First-principles data

We ran DFT-PBEsol on GeSi2 [Imma] (-2% biaxial strain in the (001) plane) (remark: doubtful: the gap is so narrow that the bands may be crossed or inverted) and found that its computed energy gap is 0.14 eV.

We ran PBEsol+SOC on PdCo8 [I4/mmm] (+3% biaxial strain in the (001) plane, other dimensions held) and found that its computed energy gap is 0.00 eV.

When RhAgCu4 [F-43m] is calculated with vdW-DF-cx, the computed energy gap is 0.00 eV.

When ScMnFe2Co2 [Imm2] is calculated with DFT-PBEsol, the computed energy gap is 0.00 eV.

We ran HISS+SOC on V2Fe [P-3m1] (on the lattice of V2Ru) and found that its computed energy gap is 0.00 eV.

When La2PdGa [P4/mmm] is calculated with DFT-HSE06, the computed energy gap is 0.00 eV.

When Zn2SeTe [I-42d] is calculated with DFT-HSE06, the computed energy gap is 2.21 eV. Measurements on ZnSe0.5Te0.5 (alloy, F-43m) find a band gap of 2.12 eV.

We ran r2SCAN+SOC on Hf5Zn [P4/mmm] and found that its computed energy gap is 0.00 eV.

When Ge4SSeTe2 [R3m] (at 6 GPa) is calculated with DFT-HSE06, the computed energy gap is 0.34 eV.

When NbGeP [P4/nmm] is calculated with N12, the computed energy gap is 0.00 eV.

We ran r2SCANh on Al3NP2 [P-4m2] (+1.5% uniaxial strain along [001]) and found that its computed energy gap is 1.15 eV.

When SrGaB2O6 [R-3] (-1% biaxial strain in the (0001) plane) is calculated with r2SCAN+D4, the computed energy gap is 0.00 eV.

When Al3BN4 [P-43m] is calculated with rMGGAC, the computed energy gap is 4.19 eV.

When Cu3TaSe4 [P-43m] (on the lattice of Cu3AsSe4) is calculated with DFT-HSE06, the computed energy gap is 1.19 eV. Experiment gives unstrained Cu3TaSe4 (sulvanite, P-43m) a band gap of 2.35 eV.

We ran DFT-HSE06 on NaCd2AlSe3S [Cm] and found that its computed energy gap is 2.45 eV.

We ran DFT-HSE06 on Pt3GeSi2 [Cm] and found that its computed energy gap is 0.00 eV.

When 1T-HfS2 [P-3m1] (-0.75% uniaxial strain along [11-20]) is calculated with r2SCAN+D3(BJ), the computed energy gap is 1.33 eV. Experimentally, unstrained HfS2 (1T octahedral layered, P-3m1) has a band gap of 1.96 eV.

When Zr2TaNbGe2 [Immm] (+3% biaxial strain in the (001) plane, other dimensions held) is calculated with DFT-PBEsol, the computed energy gap is 0.00 eV.

We ran mBJ on ScInN2 [Pmmn] (-3% uniaxial strain along [001], other dimensions held) and found that its computed energy gap is 2.67 eV.

We ran HISS on RuCo2Ni2 [R-3m] (+1.6% biaxial strain in the (0001) plane) and found that its computed energy gap is 0.00 eV.

When Sc3In2N5 [I4/mmm] is calculated with DFT-HSE06, the computed energy gap is 1.47 eV.

When MnPb2 [I4/mcm] (on the lattice of MnSn2) is calculated with DFT (LDA), the computed energy gap is 0.00 eV.

We ran DFT-PBEsol on MgZn4O5 [I4/mmm] (+1.5% biaxial strain in the (100) plane, other dimensions held) (remark: doubtful: two programs disagree under PBEsol) and found that its computed energy gap is 1.01 eV. Experiment gives Zn0.8Mg0.2O (alloy, wurtzite, P63mc) an optical gap of 3.75 eV (film, 300 K, nominal composition, Mg fraction 0.1725 by EDX, Tauc plot of absorption).

We ran DFT-HSE06 on MgCd2HgS4 [Pm] (+1.2% uniaxial strain along [001]) and found that its computed energy gap is 2.09 eV.